First-principles data

Ti₂IrCo₂Al in Amm2
functional: LDA
D(E) averaged from about 0.2 eV below to about 0.2 eV above EF: 0.751 states/eV per atom

In₃PAs₂ in Imm2
functional: SevenNet-l3i5 (machine-learned potential)
lowest ω_opt(Γ) (< 0 if imaginary): 56.75 1/cm

WReO₆ in P4/mmm, (001) plane strained biaxially by -3.6%
functional: SevenNet-0 (machine-learned potential)
energy relative to the unstrained structure: 83.24 meV atom⁻¹
⟨σ∥⟩ (tension positive): -29.29 GPa

CaMgGe in F4̄3m
functional: LDA
compression modulus: 48 GPa

Hg₄As₂S in P4/mmm
functional: PET-OMat-S (machine-learned potential)
ΔEf: 0.20 eV per atom

cubic strontium stannate in Pm3̄m, -2% axial strain in the [001] direction
functional: PBE
remark: without LO-TO splitting
maximum zone-center phonon frequency (no LO-TO splitting): 729 1/cm

HgZn7SeTe7 in Pm, -1% uniaxial strain along [001]
functional: HSE06@PBE
calculated smallest valence-to-conduction band gap at the same k-point: 1.353 eV

AuInTe₂, sheet
functional: PBE
work function: 4.26 eV

AuAlS2 in P4/mmm, +0.5% biaxial strain in the (010) plane
functional: rev-vdW-DF2
V/N: 17.6 A^3/atom

HfTiCSi in Pmn21
functional: SCAN
calculated bandgap: 0.00 eV

MgCdZn₂Te₄ in Cm
functional: LDA
calculated bandgap: 1.25 eV

sulvanite Cu₃VS₄ in P4̄3m
functional: PBEsol
V/N: 19.0 A^3/atom
measured: volume 19.59 Å³/atom (diffraction)

YbGeP₂ in P3m1
functional: PET-OMat-S (machine-learned potential)
remark: doubtful: the cells may differ in a second way, such as a distortion that only some of them made, so their differences needn't come from the stated change
lowest ω_opt(Γ) (< 0 if imaginary): 75.85 1/cm

magnesium tin nitride (MgSnN₂) in P3m1, (0001) plane strained biaxially by -1%
functional: MACE-MPA-0+D3(BJ) (machine-learned potential)
V/N: 14.0 A^3/atom

HgCl2, sheet
functional: PBEsol
electron affinity χ: 4.99 eV

AuScCl₄ in C2/m, cell parameters taken from AuInCl₄
functional: PBE+D3(BJ)
calculated bandgap: 1.16 eV

CoAg₄ in P1̄
functional: EAM (force field)
V/N: 15.9 A^3/atom

LaLuSc2O6 in R3
functional: PBEsol
ΔEf: -3.52 eV per atom

NaGaS₂ in P6̄m2
functional: PBE+D3(BJ)
V/N: 24.1 A^3/atom

ZrAs in F-43m
functional: PET-OMat-S (machine-learned potential)
ΔEf: -0.44 eV per atom

InGaAlN₃ in Cc
functional: PET-OMAD-S (machine-learned potential)
V/N: 12.3 A^3/atom

La₂S₂Te in I4/mmm, 2 GPa
functional: PBEsol
directionally averaged hole effective mass (harmonic mean): 0.327 m_0

Sr2HfSnO6 in P4/m, on the lattice of Sr2HfPbO6
functional: PBE
average nearest-neighbour interatomic distance: 2.230 angstrom
average nearest-neighbor distance at the 6-coordinate Sn site: 2.114 angstrom

zirconium carbide (ZrC) in Fm3̄m, cell parameters taken from NbC
functional: PBEsol
polycrystalline Poisson's ratio ν (Hill average): 0.264
speed of sound (longitudinal, polycrystalline): 9.572 km s⁻¹
polycrystalline shear wave velocity: 5.422 km s⁻¹
Debye temperature from elastic wave velocities: 807.1 K
measured: unstrained ZrC (NaCl type, Fm-3m): Debye temperature 617 K (298 K, diffraction, X-ray Debye-Waller factors); unstrained ZrC (cubic, Fm-3m): Poisson's ratio 0.196 (293 K, polycrystal average from single-crystal data)

Ti₄InAlC₂ in P6̄m2, (0001) plane strained biaxially by -3%
functional: PBE
D(E) averaged from about 0.2 eV below to about 0.2 eV above EF: 0.365 states/eV per atom
energy relative to the unstrained structure: 30.08 meV atom⁻¹
⟨σ∥⟩ (tension positive): -11.29 GPa

Co₂PtNiGe₈ in C2/m, (001) plane strained biaxially by +0.8%
functional: r2SCAN
maximum first-shell Pt–neighbour separation r_max: 2.620 angstrom
ε⊥ (normal to the (001) plane): -0.882 %

NaCuH₂O₂ in Pccm
functional: HSE06
calculated smallest valence-to-conduction band gap at the same k-point: 1.786 eV

Al₂TaNbO₈ in Cm, (010) plane strained biaxially by -1%
functional: PBE
electron band mass: 1.47 m_0

AlInO3 in R-3c
functional: PBE
V/N: 10.3 A^3/atom

TiIrNi2Si4 in Pm
functional: SevenNet-l3i5 (machine-learned potential)
remark: without LO-TO splitting
maximum zone-center phonon frequency (no LO-TO splitting): 445 1/cm

cubic potassium antimonide in Fm3̄m
functional: PBE+D3
V/N: 38.5 A^3/atom
measured: volume 38.29 Å³/atom (diffraction)

HfTi₃O₈ in C222
functional: LDA
unit-cell parameter a: 5.360 angstrom
b: 9.754 angstrom
c-axis length: 5.366 angstrom
density: 5.328 g/cm³
average nearest-neighbour interatomic distance: 1.923 angstrom
shortest Ti–neighbor distance in the first coordination shell: 1.896 angstrom